Calculated properties

- Hf2Ru6B [Fm-3m], C substituting for B, 1 in 4: r2SCAN unit-cell parameter a 7.992 Å, avg. dopant–NN distance (6 neighbors) 2.045 Å, change in cell volume per atom -0.325 %
- rutile-type RuO2: r2SCAN unit-cell parameter a 4.482 Å, c 3.114 Å [measured: a = 4.51, c = 3.11 Å (tetragonal)]
- Rb2YScS4, thin (11-20)-oriented layer, thickness t ≈ 8 Å: PBEsol unit-cell parameter a 6.777 Å, b-axis lattice constant 15.04 Å, mean nearest-neighbour (NN) spacing 2.693 Å, distance between the outermost atomic planes 6.721 Å
- Ba2Pd5B4 [C2/m, #12], aluminum-for-boron substitution (Al(B)) (9-fold site), substitution level 1/12: r2SCAN unit-cell parameter a 10.56 Å, b-axis lattice constant 5.658 Å, c 7.767 Å, avg. dopant–NN distance (2 neighbors) 2.119 Å, change in cell volume per atom 2.734 %
- 4H-SnS2 [P63mc], Er substituting for Sn, 1 in 8: rVV10 unit-cell parameter a 3.780 Å, c 11.43 Å, avg. dopant–NN distance (6 neighbors) 2.705 Å, change in cell volume per atom -0.438 %
- Mg2Si [Fm-3m, #225], platinum-for-magnesium substitution (Pt(Mg)), substitution level 1/16: r2SCAN unit-cell parameter a 6.270 Å, avg. dopant–NN distance (4 neighbors) 2.606 Å, change in cell volume per atom -2.709 %
- BaScB2O6 [R-3, #148], germanium-for-boron substitution (Ge(B)), substitution level 1/8: r2SCAN unit-cell parameter a 5.217 Å, c 16.98 Å, avg. dopant–NN distance (3 neighbors) 1.679 Å, change in cell volume per atom 1.926 %
- Ca3Ir2B [C2/c, #15]: r2SCAN unit-cell parameter a 9.291 Å, b-axis lattice constant 8.399 Å, c 6.920 Å, volumetric mass density 6.516 g/cc, mean nearest-neighbour (NN) spacing 2.360 Å, conventional unit cell angle β 103.3 deg
- La6NiSn2 [Fm-3m, #225]: r2SCAN unit-cell parameter a 10.38 Å, volumetric mass density 6.700 g/cc, mean nearest-neighbour (NN) spacing 2.884 Å, closest atom–atom distance 2.659 Å
- TiCr2 [Fd-3m, #227], yttrium-for-chromium substitution (Y(Cr)), substitution level 1/16: r2SCAN unit-cell parameter a 6.923 Å, avg. dopant–NN distance (6 neighbors) 2.616 Å, change in cell volume per atom 4.444 %
- InGa5Sb3As3 [Pmm2, #25]: r2SCAN unit-cell parameter a 4.219 Å, b-axis lattice constant 12.78 Å, c 5.933 Å, volumetric mass density 5.469 g/cc, mean nearest-neighbour (NN) spacing 2.540 Å, mean separation ⟨d⟩ between arsenic and its 4 closest neighbors 2.507 Å
- Rh3CoGa4 [P4/mmm]: r2SCAN unit-cell parameter a 2.970 Å, c 11.92 Å, volumetric mass density 10.21 g/cc, mean nearest-neighbour (NN) spacing 2.552 Å, mean separation ⟨d⟩ between cobalt and its 8 closest neighbors 2.500 Å
- Ti2RhNiSb2 [R3m], P substituting for Sb (next to 3 Ni, 1 Rh and 6 Ti), 1 in 8: r2SCAN unit-cell parameter a 4.217 Å, c 20.76 Å, avg. dopant–NN distance (10 neighbors) 2.684 Å, change in cell volume per atom -2.054 %
- ordered ZnSn0.5Si0.5P2 [I-4, #82], germanium-for-silicon substitution (Ge(Si)), substitution level 1/5: r2SCAN unit-cell parameter a 5.518 Å, c 10.93 Å, avg. dopant–NN distance (4 neighbors) 2.337 Å, change in cell volume per atom 0.514 %
- alpha-cristobalite GeO2, tantalum-for-germanium substitution (Ta(Ge)), substitution level 1/8: r2SCAN unit-cell parameter a 5.146 Å, c 7.210 Å, avg. dopant–NN distance (4 neighbors) 1.850 Å, change in cell volume per atom 8.092 %
- TiTa2Ru4Al [R-3m, #166]: r2SCAN unit-cell parameter a 4.363 Å, c 21.51 Å, volumetric mass density 11.82 g/cc, mean nearest-neighbour (NN) spacing 2.666 Å, closest atom–atom distance 2.658 Å
- Zr2N2S [P-3m1, #164], carbon-for-nitrogen substitution (C(N)), substitution level 1/12: r2SCAN unit-cell parameter a 3.627 Å, c 6.451 Å, avg. dopant–NN distance (4 neighbors) 2.181 Å, change in cell volume per atom 0.622 %
- PtSi, thin (101)-oriented layer, thickness t ≈ 8 Å: PBEsol unit-cell parameter a 8.217 Å, b-axis lattice constant 9.424 Å, mean nearest-neighbour (NN) spacing 2.362 Å, distance between the outermost atomic planes 7.159 Å
- Ta4AlGe [I422]: r2SCAN unit-cell parameter a 6.287 Å, c 5.112 Å, volumetric mass density 13.53 g/cc, mean nearest-neighbour (NN) spacing 2.645 Å, closest atom–atom distance 2.556 Å
- HgO [P3221]: HSE06+D3 (remark: doubtful: two programs disagree under rev-vdW-DF2) unit-cell parameter a 3.671 Å, c 8.857 Å [measured: a = 3.577, c = 8.681 Å (diffraction)]
- Na2LaSbTe4 [P2/m, #10]: r2SCAN unit-cell parameter a 7.876 Å, b-axis lattice constant 4.531 Å, c 7.917 Å
- RbTi5Se8 [C2/m, #12]: r2SCAN unit-cell parameter a 19.01 Å, b-axis lattice constant 3.634 Å, c 9.184 Å
- Cd2Hg2SSe3 [P3m1]: r2SCAN unit-cell parameter a 4.313 Å, c 14.06 Å, volumetric mass density 6.559 g/cc, mean nearest-neighbour (NN) spacing 2.622 Å, closest atom–atom distance 2.554 Å
- LiScIrSb [F-43m, #216]: r2SCAN unit-cell parameter a 6.417 Å, volumetric mass density 9.197 g/cc, mean nearest-neighbour (NN) spacing 2.779 Å, closest atom–atom distance 2.779 Å
- Au4Cu4Ge [I4/mmm, #139], gallium-for-gold substitution (Ga(Au)), substitution level 1/12: r2SCAN unit-cell parameter a 8.489 Å, c 3.714 Å, avg. dopant–NN distance (12 neighbors) 2.804 Å, change in cell volume per atom -0.689 %
- Ti3MoNi4Si4 [Pm, #6]: r2SCAN unit-cell parameter a 6.104 Å, b-axis lattice constant 3.624 Å, c 6.965 Å
- LiUN2 [I41/amd, #141], yttrium-for-uranium substitution (Y(U)), Y doping level: 25%: PBEsol unit-cell parameter a 4.336 Å, c 10.89 Å, avg. dopant–NN distance (6 neighbors) 2.353 Å, change in cell volume per atom -0.551 %
- ordered In0.625Al0.375As0.5Sb0.5 [R3m, #160], selenium-for-antimony substitution (Se(Sb)) (site 4 of 4), substitution level 1/12: r2SCAN unit-cell parameter a 4.371 Å, c 85.72 Å, avg. dopant–NN distance (4 neighbors) 2.675 Å, change in cell volume per atom -0.148 %
- Sc5GeTe5 [P-1, #2], iodine-for-tellurium substitution (I(Te)) (site 3 of 3), substitution level 1/15: r2SCAN unit-cell parameter a 5.817 Å, b-axis lattice constant 7.114 Å, c 8.197 Å, avg. dopant–NN distance (5 neighbors) 3.098 Å, change in cell volume per atom 0.366 %
- InSb-IV [Cmcm, #63], bismuth-for-indium substitution (Bi(In)) (site 2 of 2), substitution level 1/12: PBEsol unit-cell parameter a 6.051 Å, b-axis lattice constant 6.157 Å, c 17.90 Å, change in cell volume per atom 1.985 %
- ordered WS0.25Te1.75 [Cm, #8]: r2SCAN+rVV10 unit-cell parameter a 28.91 Å, b-axis lattice constant 3.488 Å, c 6.038 Å
- CoNiAgCu [Pmm2, #25], cadmium-for-silver substitution (Cd(Ag)), substitution level 1/8: r2SCAN unit-cell parameter a 2.621 Å, b-axis lattice constant 4.366 Å, c 4.467 Å, avg. dopant–NN distance (12 neighbors) 2.651 Å, change in cell volume per atom 0.716 %